First-principles data

In₂O₃ (space group C2/m) by r2SCAN meta-GGA -> computed smallest direct gap 1.570 eV [experimental value: In2O3 (cubic bixbyite, Ia-3): band gap 2.7 eV (single crystal, photoemission)]
BiNbCl₈ (space group C2/m) by DFT (PBE) -> computed smallest direct gap 0.545 eV